- baghdadite (Ca₃ZrSi₂O₉): RPBE V/N 14 A^3/atom [experiment: volume = 13.05 Å³/atom (diffraction)]